Computed values

Calculations on SnZnCa$_2$ (space group Fm$\bar{3}$m, cubic) with PET-OMat-S (machine-learned potential) yield a volume of 27.1 Å³/atom. With rVV10, we obtain for C$_{14}$H$_8$Hg$_2$I$_4$S$_6$ (space group P$\bar{1}$, triclinic) ((001) biaxial strain, ε = +1.5%) a volume of 18.2 Å³/atom. As measured, unstrained C14H8Hg2I4S6 (P-1) has a volume of 17.91 Å³/atom (100 K, diffraction). With OFR2, we obtain for Al$_3$Mo$_2$ (space group I4/mmm, tetragonal) a volume of 15.1 Å³/atom. Calculations on RhIrMnV (space group Pmmm, orthorhombic) ((001) biaxial strain, ε = +3%) with PET-OMat-S (machine-learned potential) yield a volume of 13.8 Å³/atom.